Computed values

According to GGA-PBEsol, In2NP (P3m1) (applied [11-20]–[0001] shear of +0.75%) has an average nearest-neighbor distance of 2.266 angstrom, a min. In–1NN distance of 2.164 angstrom and a longest In bond length in the first coordination shell of 2.550 angstrom.
Experiment gives PdSn4 (Ccce) a volume of 23.55 Å³/atom (diffraction). According to r²SCAN, PdSn4 (Ccce) has a volume of 24.2 A^3/atom.
When unstrained RbFeMo2O8 (P-3m1) is measured, a = 5.69, c = 7.48 Å. At the LDA level, RbFeMo2O8 (P-3m1) (ε_[1-100] = +3%, uniaxial) shows a unit-cell edge length a of 5.612 angstrom, a c lattice constant of 7.009 angstrom, a mass density of 4.096 g/cc, an average nearest-neighbor distance of 1.855 angstrom, a min. O–1NN distance of 1.726 angstrom and a longest O bond length in the first coordination shell of 1.858 angstrom.
According to MACE-MPA-0+D3(BJ) (machine-learned potential), AlPS4 (I222) (+1.6% equibiaxial strain in (001)) (remark: doubtful: it relaxed to a cell whose proportions differ from the given one's by over 8%) has a lowest zone-center optical phonon frequency (negative if imaginary) of 62.77 1/cm.